DFT results

We ran DFT-PBEsol on AgLaSi (I41md) (+2.4% biaxial strain in the (001) plane) and found that its lowest Γ-point phonon frequency excluding acoustic modes (imaginary reported as negative) is 74.17 cm^-1.

When InCoSc2 (P4/mmm) (-1% biaxial strain in the (100) plane) is calculated with DFT-PBEsol, the mean density of states in a window of roughly ±0.2 eV centred on E_F is 0.518 states/eV per atom, the average band velocity magnitude at E_F is 4.183 10⁵ m/s, the spin polarization near E_F is 4.59 % and the maximum atom-resolved spin moment is 0.783 Bohr magnetons.

We ran DFT-PBEsol on CuScO2 (C2/m) (remark: doubtful: it relaxed to a cell whose proportions differ from the given one's by over 8%) and found that its median energy of optical transitions is 5.212 eV.

We ran LAK on CdBa2O3 (P-3m1) and found that its electron effective mass is 0.41 m_0.

When Ru3Ti2Sb2 (R3m) is calculated with DFT-PBEsol, the theoretical E_gap is 0.3 eV.

We ran WC on IrLaSb (P63/mmc) and found that its mean density of states in a window of roughly ±0.2 eV centred on E_F is 1.005 states/eV per atom.

When In4AsBi3 (P-43m) is calculated with DFT-PBEsol, the VRH shear modulus G is 15.31 GPa, the Young's modulus E in the Hill approximation is 40.66 GPa, the single-crystal elastic constant C11 is 53.68 GPa, the single-crystal elastic constant C12 is 32.32 GPa, the single-crystal elastic constant C44 is 19.48 GPa and the Poisson's ratio from the Hill-averaged bulk and shear moduli is 0.328.

When Bi3Y3La3Te2Se (Cm) is calculated with r²SCAN+D3(BJ)-ATM, the average volume per atom is 32 Å³/atom.

We ran r²SCAN+D3(BJ) on NiPdTe4 (P2/m) and found that its mean density of states in a window of roughly ±0.4 eV centred on E_F is 0.496 states/eV per atom and its highest zone-center phonon frequency of the computed cell is 220.8 cm^-1.

When hexagonal Pd2Ge (P-62m) (+1% biaxial strain in the (0001) plane) is calculated with HISS, the theoretical E_gap is 0.0 eV.

We ran vdW-DF3-opt1 on Cd2Sn2S3Se (Cm) (remark: doubtful: it includes the strain energy of another functional's geometry) and found that its formation energy from the elements is -0.6 eV per atom.

We ran DFT-HSE06 on ordered Cd0.5Hg0.5Te (I-42d) and found that its theoretical smallest direct gap is 0.691 eV.

We ran DFT-r2SCAN on ordered Cd0.4Zn0.6S0.2Te0.8 (R3m) (remark: without LO-TO splitting) and found that its ω_max(Γ) is 307 cm^-1.

We ran r²SCAN+rVV10 on Hf2Si3C5 (I-4m2) (remark: doubtful: it includes the strain energy of another functional's geometry) and found that its formation energy from the elements is -0.2 eV per atom.

When Ga2ZnGeN4 (I-4) is calculated with DFT-r2SCAN, the theoretical E_gap is 2.0 eV. Measurements on Ga2ZnGeN4 (alloy, P63mc) find a band gap of 3.02 eV.

We ran DFT-r2SCAN on ordered Mg0.5Hg0.5Te (P3m1) (at 1 GPa) and found that its lowest Γ-point phonon frequency excluding acoustic modes (imaginary reported as negative) is 25.49 cm^-1, its mean phonon thermal conductivity κ_ph at a temperature of 300 K is 1.899 W/(m·K), its lattice thermal conductivity perpendicular to the c axis at 300 K is 2.173 W/(m·K), its c-axis phonon thermal conductivity κ_ph at T = 300 K is 1.352 W/(m·K) and its average κ_L at 300 K (isotopically pure) is 1.913 W/(m·K).

We ran DFT-HSE06 on CsMgBr3 (P63/mmc) and found that its lowest Γ-point phonon frequency excluding acoustic modes (imaginary reported as negative) is 25.33 cm^-1.

When ordered BeZnTe0.5Se1.5 (Pm) is calculated with DFT-r2SCAN, the formation energy from the elements is -0.7 eV per atom.

When PdRuP (F-43m) is calculated with DFT-r2SCAN, the formation energy from the elements is -0.5 eV per atom.

We ran DFT-PBEsol on InCsBr2 (R-3m) and found that its electron effective mass is 0.44 m_0.

We ran LAK on Ta2C (P-31m) and found that its mean density of states in a window of roughly ±0.2 eV centred on E_F is 0.300 states/eV per atom.

We ran rVV10 on GeSSe (P-3m1) and found that its compression modulus is 38 GPa.

We ran DFT-r2SCAN on IrB (Cmcm) and found that its average volume per atom is 10 Å³/atom.

We ran TASK on Ga2InP3 (I-4m2) (+1.5% biaxial strain in the (001) plane) and found that its theoretical smallest direct gap is 2.193 eV.

We ran r²SCAN+rVV10 on Pt5ScP (P4/mmm) and found that its average volume per atom is 15 Å³/atom.

When Re3Ir (Pm-3m) is calculated with DFT-HSE06 (remark: doubtful: it includes the strain energy of another functional's geometry), the formation energy from the elements is -0.1 eV per atom.

We ran DFT-PBEsol on ScLiSe2 (R-3m) and found that its harmonic mean of the directional hole effective masses is 0.367 m_0, its VRH shear modulus G is 33.14 GPa, its Young's modulus E in the Hill approximation is 81.53 GPa, its single-crystal elastic constant C11 is 112.6 GPa and its single-crystal elastic constant C12 is 28.89 GPa.

We ran DFT-r2SCAN on SnPb3Se3Te (R3m) (-1% biaxial strain in the (0001) plane) and found that its (0001) out-of-plane strain is 1.332 %.

When Ru3Cr5 (P4/mmm) is calculated with DFT-PBEsol, the formation energy from the elements is 0.1 eV per atom.

We ran DFT-PBEsol on ordered Mg0.25Zn0.75Te (R3m) and found that its formation energy from the elements is -0.5 eV per atom.

When VMo3N4 (P-3m1) is calculated with DFT-PBEsol, the average volume per atom is 9 Å³/atom.

When Li5NBr2 (Immm) (at 4 GPa) is calculated with DFT-r2SCAN, the average volume per atom is 15 Å³/atom.